Crystal	Space group	Case	experimental value	Method	Remark	Computed band gap E_g [eV]
Al3BNP3	#8	-	-	HSE06	-	0.92
ordered AlAs0.5Sb0.5	#122	+1.2% (001) biaxial strain	-	r2SCAN	-	1.43
KSr2O6I	#148	+0.75% (11-20) biaxial strain	-	PBEsol	-	2.72
barium iridium oxide (Ba3IrO6)	#12	-	-	optB86b-vdW	not the ground state	0.00
ordered Ba0.5Ca0.5As	#187	+2% [1-100] uniaxial strain, lateral dimensions fixed	-	SG4	-	0.00
Mg2RhAlIn2	C2/m	-	-	PBEsol	-	0.00
intermetallic RhCo2Al3	#123	-	-	HSE06	-	0.00
xenotime YPO4	#141	-	optical gap 8.55 eV (powder, 7 K, exciton peak in VUV luminescence excitation spectrum)	mBJ	-	7.41
ordered In0.8Ga0.2As0.2Sb0.8	#160	at p = 1.5 GPa	-	HISS	doubtful	0.30
intermetallic WCu5	#189	in the unit cell of WRu5	-	LDA	-	0.00
MgGa2SiO6	#146	-	-	HSE06	-	5.64
cesium sodium tantalum selenide (Cs2NaTaSe4)	#121	-	-	optB88-vdW	-	2.02
ordered In0.25Ga0.75P0.75Sb0.25	#160	+0.5% (0001) biaxial strain	-	HSE06	-	0.37
titanium carbide (Ti2C)	#63	-	-	HSE06	-	0.00
strontium titanium oxide (SrTiO3)	#74	-	SrTiO3 (Pm-3m): band gap 3.2 eV (bulk)	HSE06	-	3.38
Li3AsSe3S	#8	-	-	GW (G₀W₀@HSE06)	-	3.49
Ta4CSb2P	P-3m1	-	-	HSE06	-	0.00
CuAu-type InCuS2	-	in the unit cell of YCuS2	unstrained InCuS2 (chalcopyrite): band gap 1.5 eV (direct, rounded value)	PBEsol	-	0.00
calcium cadmium gallium nitride (CaCd2Ga2N4)	#8	in the unit cell of CaMg2Ga2N4	-	DD-PBE0+SOC	-	1.62
C4SiGe3	R3m	-	-	PBEsol	-	0.00
Ca2AgO6I	#146	+4.5% [1-100] uniaxial strain, lateral dimensions fixed	-	GW (G₀W₀@HSE06)	-	3.90
chromium iron silicide (CrFe2Si)	#139	-	-	optPBE-vdW	-	0.00
epsilon-TaN	#189	-	band gap 0 eV (ε, hexagonal, a metal, no gap)	TM	-	0.00
ordered PdGe0.4Si0.6	#123	in the unit cell of Ru5Ge2Si3	-	PBEsol	-	0.00